SevenNet-0 (machine-learned potential) gives cubic PdCu<sub>4</sub>In intermetallic (space group F-43m) a bulk modulus of 131 GPa.
LDA predicts that zinc-blende cadmium(II) sulfide (space group F-43m) has a volume of 24 Å³/atom. When it is measured, the volume is 24.81 Å³/atom (diffraction).
PBEsol+DMFT predicts that orthorhombic NbIn<sub>3</sub> intermetallic (space group Fmmm) has a largest lasting moment of a d shell in the paramagnet of 0.113 μB, a largest instantaneous moment of a d shell of 1.770 μB and a mass enhancement of the quasiparticles of 1.135.
PET-MAD-S 1.6 (machine-learned potential) predicts that tetragonal Zn<sub>3</sub>Cd<sub>2</sub>S<sub>4</sub>Se (space group I-4m2) (remark: without LO-TO splitting) has a highest zone-center phonon frequency of 314 cm-1.
r²SCAN gives cubic CsO<sub>4</sub>Br (space group F-43m) a calculated band gap of 4.0 eV.
PET-OMat-S (machine-learned potential) gives trigonal Al<sub>4</sub>AsN<sub>3</sub> (space group P3m1) a volume of 13 Å³/atom.
PET-OMat-S (machine-learned potential) predicts that orthorhombic TiSi<sub>4</sub>C<sub>5</sub> (space group Imm2) (remark: without LO-TO splitting) has a highest zone-center phonon frequency of 831 cm-1.
HSE06 gives orthorhombic ZnAu<sub>2</sub>SiS<sub>4</sub> (space group Pmn2<sub>1</sub>) ((001)-plane biaxial strain: -2.4%) a lattice constant a of 7.269 Å, a lattice constant b of 7.130 Å, a lattice constant c of 6.508 Å, a density of 6.062 g/cm³, a mean distance to the nearest neighbour of 2.215 Å and a shortest distance from S to its first shell of neighbours of 2.125 Å.
HSE06 predicts that orthorhombic In<sub>3</sub>AlAsSb<sub>3</sub> (space group Pmm2) has a lowest optical phonon at the zone centre (negative if imaginary) of 40.71 cm⁻¹.
WC predicts that VMnIrNi (space group Pmmm) (+1% uniaxial strain along [100]) (remark: doubtful) has a net magnetic moment of 0.4 μB/atom.
TPSS predicts that rhombohedral gold bismuth telluride AuBiTe<sub>2</sub> (space group R-3m) has a formation energy of -0.1 eV/atom.
AM05 gives Cs3As (space group Fm-3m) a lowest optical phonon at the zone centre (negative if imaginary) of 40.84 cm⁻¹.
vdW-DF-cx gives orthorhombic calcium magnesium oxide CaMg<sub>3</sub>O<sub>4</sub> (space group Cmmm) a volume of 11 Å³/atom.
rVV10 gives ZrS3 (space group P21/m) (+2% uniaxial strain along [100], other dimensions held) a lowest optical phonon at the zone centre (negative if imaginary) of 74.55 cm⁻¹.
vdW-DF-cx gives 3R-molybdenum(IV) selenide ((0001)-plane biaxial strain: +2.4%) a volume of 21 Å³/atom.
HSE06 predicts that rhombohedral Ca<sub>2</sub>Pd<sub>3</sub>Au intermetallic (space group R-3m) has a bulk modulus of 94 GPa.
HSE06 predicts that Ir3PtGa4 (space group P4/mmm) has a volume of 14 Å³/atom.
HSE06 gives tetragonal indium gallium nitride InGa<sub>3</sub>N<sub>4</sub> (space group P-4m2) ([100] axis strained uniaxially by +1.5%) a calculated smallest direct gap of 1.977 eV. When In0.25Ga0.75N (alloy, wurtzite, P63mc) is measured, the band gap is 2.71 eV (film, spectroscopic ellipsometry).
r²SCAN gives BaLaCd2Sn2 (space group P-3m1) (remark: doubtful: it relaxed to a cell whose proportions differ from the given one's by over 8%) a resistivity times mean free path, ρλ (along c) of 172.2 10⁻¹⁶ Ω m².
mBEEF gives tetragonal Nb<sub>3</sub>Cu<sub>2</sub> intermetallic (space group I4/mmm) a density of states within about 0.2 eV of the Fermi level of 0.590 states/eV per atom.
r²SCAN predicts that monoclinic Sr<sub>5</sub>CaAg<sub>4</sub>Li<sub>2</sub> intermetallic (space group C2/m) has a volume of 31 Å³/atom.
HSE12 predicts that tetragonal barium tin sulfide Ba<sub>3</sub>Sn<sub>2</sub>S<sub>7</sub> (space group I4/mmm) has a calculated band gap of 0.0 eV.
HSE06 gives rhombohedral Zn<sub>4</sub>Hg<sub>2</sub>S<sub>5</sub>Se (space group R3m) ((0001)-plane biaxial strain: -1%) a volume of 22 Å³/atom.
HSE06 gives cubic cobalt nickel silicide Co<sub>3</sub>NiSi<sub>8</sub> (space group Pm-3m) ((110)-plane biaxial strain: +4.5%) a volume of 13 Å³/atom.